Simulation summary

At the DFT-r2SCAN level, CdIn₂GeN₄ (space group Pc) shows a volume of 14 Å3/atom.

At the DFT-r2SCAN level, Ba₄MgSnNb₂O₁₂ (space group R3̄m) shows a volume of 14 Å3/atom.

According to optB86b-vdW, 2H-tantalum disulphide (space group P6₃/mmc) has a volume of 20 Å3/atom. Experimentally, TaS2 (P63/mmc) has a volume of 19.18 Å³/atom (diffraction).

At the DFT-r2SCAN level, Zr₃Zn₄Al₅ (space group Pmmm) shows a volume of 17 Å3/atom.

At the r2SCAN+U level, CoGeNb₂O₈ (space group C2/m) shows a volume of 11 Å3/atom.

At the DFT-r2SCAN level, YSc6Se8 (space group Immm) shows a volume of 22 Å3/atom.

According to DFT-r2SCAN, LiScPtSi (space group F4̄3m) has a volume of 15 Å3/atom.

According to PBE0, hafnium(IV) oxide (space group Pnma) has a volume of 14 Å3/atom. In the lab, HfO2 (P21/c) shows a volume of 11.53 Å³/atom (diffraction).

According to DFT-r2SCAN, Zr₆PtPb (space group Pm3̄) has a volume of 21 Å3/atom.

At the DFT-HSE06 level, Ag₃B₅O₉ (space group C2) shows a volume of 11 Å3/atom. Experiment gives Ag3B5O9 (P212121) a volume of 10.33 Å³/atom (293 K, diffraction).

According to r2SCAN+rVV10, MgGa2GeSb4 (space group I-42m) has a volume of 30 Å3/atom.

According to DFT-r2SCAN, PtAu2O6 (space group Pnnm) has a volume of 11 Å3/atom.

According to DFT-HSE06, CaAs₂O₆ (space group P3̄1m) has a volume of 11 Å3/atom.

At the DFT-r2SCAN level, NaCoGeO4 (space group P2/m) shows a volume of 11 Å3/atom.

According to DFT-HSE06, Na₃Li₃Lu₄O₉ (space group R3m) has a volume of 13 Å3/atom.

At the r2SCAN+rVV10 level, LaIn₁₄As (space group P4/mmm) shows a volume of 26 Å3/atom.

According to DFT-r2SCAN, ErNi2P2 (space group I4/mmm) has a volume of 14 Å3/atom.

At the DFT-r2SCAN level, Sc2RuSn (space group F-43m) shows a volume of 18 Å3/atom.

At the DFT-r2SCAN level, Ag₆Cd₃Sb₄Se₉S₃ (space group P1) shows a volume of 27 Å3/atom.

According to r2SCAN+rVV10, Li₂GeSe₃ (space group Cmc2₁) has a volume of 23 Å3/atom.

At the DFT-r2SCAN level, ZnBe₃Te₄ (space group I4̄2m) shows a volume of 24 Å3/atom.

According to r2SCAN+rVV10, Na₃SbTe₃ (space group P2₁3) has a volume of 31 Å3/atom.

At the r2SCAN+rVV10 level, Zn₂TeS (space group Cm) shows a volume of 23 Å3/atom.

At the r2SCAN+U level, BaV4O9 (space group P4/n) shows a volume of 15 Å3/atom. As measured, BaV4O9 (P2/c) has a volume of 11.66 Å³/atom (100 K, diffraction).

According to HSE06+D3, NbTcS₄ (space group Pmma) has a volume of 17 Å3/atom.

According to r2SCAN+rVV10, Bi₁₇Te₂ (space group R3̄m) has a volume of 35 Å3/atom.

According to r2SCAN+U, post-perovskite diiron trioxide has a volume of 10 Å3/atom. Measurements on Fe2O3 (R-3c) find a volume of 10.09 Å³/atom (diffraction).

At the DFT-r2SCAN level, Na₃MgHgSbO₆ (space group C2) shows a volume of 12 Å3/atom.

At the DFT-r2SCAN level, Ta₂VN₃ (space group P6̄2m) shows a volume of 11 Å3/atom.

At the DFT-r2SCAN level, Pd₃USe₄ (space group Pm3̄n) shows a volume of 22 Å3/atom.

According to r2SCAN+rVV10, HgSb (space group Pbca) has a volume of 29 Å3/atom.

At the DFT-r2SCAN level, TiSn₂GeO₆ (space group R3m) shows a volume of 12 Å3/atom.